PtS$_2$ (platinum(IV) sulfide) (P$\bar{3}$m1, trigonal), sheet, 2 layers by HSE06 => theoretical bandgap energy 1.39 eV [measured: PtS2 (1T layered, P-3m1): band gap = 1.03 eV (few layers, film, 3.8 nm, 77 K, STS)]
CsMn$_2$P$_2$ (I4/mmm, tetragonal), V$_\text{Cs}^{×}$ defect, 25-atom cell, from the pure elements by MACE-MPA-0 (machine-learned potential) => formation energy E$_f$ 0.99 eV
rock-salt LaSb (Fm-3m) by r2SCAN+D3(BJ) => electronic DOS in a window of about ±0.4 eV centered on the Fermi energy 0.107 states/eV per atom
Hf3Ti2N5 (C2/m), (100) surface, 18.2 Å film by PBE => γ$_{surf}$ 2.47 J/m2